We ran DFT-LDA on ordered In0.75Ga0.25Sb (P-43m, #215) and found that its lowest optical phonon at the zone centre (negative if imaginary) is 38.98 cm⁻¹.
As measured, GaSe (P63mc) has a band gap of 3.0 eV (film, 2 layers, 77 K, scanning tunnelling spectroscopy). We ran rev-vdW-DF2 on 4H-GaSe and found that its calculated smallest direct gap is 0.714 eV.
We ran PBE+D3(BJ) on SnCl4 (P2/c, #13) ((001) biaxial strain, ε = +0.8%) and found that its energy relative to the unstrained cell is 0.024 meV/atom and its mean in-plane stress, positive in tension is 0.149 GPa.
We ran BLYP on ordered PbZr0.5Ti0.5O3 (I4mm, #107) (+2% strain along [100], no Poisson relaxation) and found that its calculated band gap is 2.3 eV.
We ran PET-OMat-S (machine-learned potential) on La2ScAlO6 (R-3, #148) (under uniaxial strain of +0.5% in the [1-100] direction) and found that its energy relative to the unstrained cell is 0.232 meV/atom and its uniaxial stress, positive in tension is 1.172 GPa.
When Hf2CoNiSi2 (R3m, #160) is calculated with revTPSS (remark: doubtful: it includes the strain energy of another functional's geometry), the formation energy is -0.7 eV per atom.
We ran DFT-LDA on LiRuSc2 (Fm-3m, #225) and found that its volume is 16 Å³ per atom.
When Ni12Al4C (P4/mmm, #123) is calculated with GGA-PBE, the largest spin moment on one atom is 0.140 μB.
When 1T-SnSe2 (P-3m1, #164) ((0001) biaxial strain, ε = -2%) is calculated with vdW-DF (remark: without LO-TO splitting), the highest zone-center phonon frequency is 231 cm⁻¹.
Experiment gives unstrained SrF2 (CaF2 type, Fm-3m) a density of 4.18 g/cm³. We ran GGA-PBEsol on fluorite-type SrF2 ((110) biaxial strain, ε = -2%) and found that its density is 4.450 g/cm³, its mean distance to the nearest neighbour is 2.460 Å, its shortest distance from F to its first shell of neighbours is 2.460 Å, its longest distance from F to its first shell of neighbours is 2.498 Å and its strain normal to the (110) plane is 1.763 %.
When CdZnO2 (P3m1) (-2% biaxial strain in the (0001) plane) is calculated with GGA-PBEsol (remark: without LO-TO splitting), the highest zone-center phonon frequency is 555 cm⁻¹.
We ran GFN1-xTB (tight binding) on NbPt3S6Se2 (P2/m, #10) ((100) biaxial strain, ε = -1%) and found that its density of states within about 0.4 eV of the Fermi level is 0.646 states/eV per atom, its energy relative to the unstrained cell is 0.105 meV/atom and its mean in-plane stress, positive in tension is -0.180 GPa.
We ran r²SCAN on ordered Mg0.25Cd0.25Zn0.5O (Cm, #8) and found that its calculated band gap is 1.3 eV.
When ordered Zr0.5Ti0.5O2 (P21/m, #11) is calculated with SevenNet-l3i5 (machine-learned potential), the volume is 12 Å³ per atom.
When WSeTe (P-6m2, #187) ((0001) biaxial strain, ε = +0.5%) is calculated with rev-vdW-DF2, the lattice constant a is 3.432 Å, the lattice constant c is 13.59 Å, the density is 9.357 g/cm³, the mean distance to the nearest neighbour is 2.647 Å, the shortest distance from Se to its first shell of neighbours is 2.573 Å and the longest distance from Se to its first shell of neighbours is 2.573 Å.
When Se5S (P1) (-1% uniaxial strain along [001]) is calculated with rev-vdW-DF2, the mean electron effective mass is 0.15 electron masses.
We ran PBE0@PBE on InGa2N3 (Cm, #8) ((100) biaxial strain, ε = -1%) and found that its calculated band gap is 2.3 eV.
When cubic antiperovskite Ca3NP is calculated with GGA-PBEsol, the hole mass (harmonic mean over directions) is 0.229 m_e, the shear modulus (Hill average) is 56.80 GPa, the Young's modulus (Hill average) is 133.3 GPa, the elastic constant C11 is 161.3 GPa and the elastic constant C12 is 21.38 GPa.
In experiments on unstrained MnZn3 (Pm-3m), the volume is 14.38 Å³/atom (diffraction). We ran DFT-LDA on MnZn3 (P4/mmm, #123) ((001) biaxial strain, ε = +0.8%) and found that its volume is 13 Å³ per atom.
We ran MS2 on a free-standing 2D crystal of NbWS4 (+3.6% in-plane biaxial strain) and found that its work function is 6.1 eV.
In the lab, YAs (Fm-3m) shows a density of 5.59 g/cm³ (298 K) and a = 5.796 Å (NaCl structure). When B1 YAs is calculated with GGA-PBE, the density is 5.514 g/cm³, the mean distance to the nearest neighbour is 2.911 Å, the lattice constant a is 5.822 Å and the mean distance from the As site to its 6 nearest neighbours is 2.911 Å.
When ScAlO3 (R3c, #161) (biaxially strained by +3% in the (0001) plane, cell otherwise fixed) is calculated with GGA-PBEsol (remark: without LO-TO splitting), the highest zone-center phonon frequency is 639 cm⁻¹.
We ran MACE-MPA-0 (machine-learned potential) on La2Ti2O7 pyrochlore (biaxially strained by +2% in the (001) plane, cell otherwise fixed) (remark: without LO-TO splitting) and found that its highest zone-center phonon frequency is 655 cm⁻¹.
We ran HSE on KNdTe2 (R-3m, #166) and found that its net magnetic moment is 0.7 μB per atom.